Computed values

With Stillinger-Weber (force field), we obtain for Cd3Zn3SeTe5 (P3m1) (at 0.5 GPa) a cell volume per atom of 29.7 A^3/atom.
With BEEF-vdW, we obtain for Mo2Ge (I4/mmm) a cell volume per atom of 15.4 A^3/atom.
With BLYP, we obtain for RhB (P6̄m2) a cell volume per atom of 11.1 A^3/atom.
Calculations on Zr₄RhGe (I422) with OFR2 yield a cell volume per atom of 19.4 A^3/atom.
With SCAN+rVV10, we obtain for Y₂CuAu (Fm3̄m) a cell volume per atom of 21.5 A^3/atom.
With SevenNet-0 (machine-learned potential), we obtain for MgHg2ZnSe4 (R3m) a cell volume per atom of 28.0 A^3/atom.
Calculations on Lu₂SbO₂ (I4/mmm) with OFR2 yield a cell volume per atom of 18.0 A^3/atom.
Calculations on Cs₂SrMgI₂Br₄ (I4/mmm) with PBEsol yield a cell volume per atom of 38.1 A^3/atom.
With HSE06, we obtain for Mg₂CoZn₂Ag (C2/m) a cell volume per atom of 15.9 A^3/atom.
With PBEsol, we obtain for NiAs-type IrSn (P63/mmc) a cell volume per atom of 19.2 A^3/atom. As measured, it has a volume of 19.05 Å³/atom (diffraction).
With HSE06, we obtain for LuNi₂Ge₂ (Fmmm) a cell volume per atom of 15.5 A^3/atom.
Calculations on TiNbNi₂Zn₂ (P3̄m1) ([11̄00] axis strained uniaxially by +2%) with r²SCAN+rVV10 yield a cell volume per atom of 13.3 A^3/atom.
With optB88-vdW, we obtain for LuBiO3 (R-3) (at 4 GPa) a cell volume per atom of 14.9 A^3/atom.
Calculations on Cu₂SnS₃ (Cc) ([001] axis strained uniaxially by -1%) with HISS yield a cell volume per atom of 20.0 A^3/atom. As measured, unstrained Cu2SnS3 (Cc) has a volume of 20.11 Å³/atom (diffraction).
With r²SCAN+rVV10, we obtain for CrSi₂ (Fddd) ((001)-plane biaxial strain: +2%) a cell volume per atom of 11.8 A^3/atom. As measured, unstrained CrSi2 (P6422) has a volume of 12.02 Å³/atom (diffraction).
With HSE06+D3(BJ), we obtain for P (P3̄m1) (remark: doubtful: it relaxed to a cell whose proportions differ from the given one's by over 8%) a cell volume per atom of 17.8 A^3/atom. In the lab, P (Cmce) shows a volume of 19.03 Å³/atom (293 K, diffraction).